Calculated properties

At the BLYP level, scandium dioxide (C2/m) (under uniaxial strain of -1.5% in the [100] direction) shows a mean atomic volume of 11.1 Å^3/atom. According to PET-OMAD-S (machine-learned potential), In<sub>4</sub>Al<sub>3</sub>P<sub>6</sub>As (R3m) has a mean atomic volume of 23.6 Å^3/atom. At the r2SCAN+D3(BJ) level, NaMgSb (F-43m) shows a mean atomic volume of 27.2 Å^3/atom. When NaMgSb (P4/nmm) is measured, the volume is 27.57 Å³/atom (diffraction). According to r2SCAN, Ba<sub>4</sub>Po<sub>3</sub>Te (Pm-3m) has a mean atomic volume of 46.1 Å^3/atom. At the PET-OMAD-S (machine-learned potential) level, CuSi<sub>2</sub>P<sub>3</sub> (Imm2) shows a mean atomic volume of 17.7 Å^3/atom. According to optB86b-vdW, Ta<sub>3</sub>HfW<sub>2</sub> (P4/mmm) has a mean atomic volume of 17.7 Å^3/atom. At the rev-vdW-DF2 level, tellurium disulfide (P-3m1) (+3% (0001) biaxial strain) shows a mean atomic volume of 25.0 Å^3/atom. At the HSE06 level, Ta<sub>2</sub>Ni<sub>3</sub>Rh (R-3m) shows a mean atomic volume of 13.3 Å^3/atom. At the r2SCAN level, Mg<sub>2</sub>YSi<sub>2</sub> (P4/mmm) (-1.6% (001) biaxial strain) shows a mean atomic volume of 19.6 Å^3/atom. At the r2SCAN level, IrRu (Pm-3m) shows a mean atomic volume of 14.7 Å^3/atom. According to r2SCAN+SOC, In<sub>2</sub>B<sub>2</sub>P<sub>3</sub>Sb (R3m) has a mean atomic volume of 20.2 Å^3/atom. At the PBEsol level, LuZrTi<sub>4</sub>Co<sub>6</sub> (I4/mmm) shows a mean atomic volume of 13.7 Å^3/atom.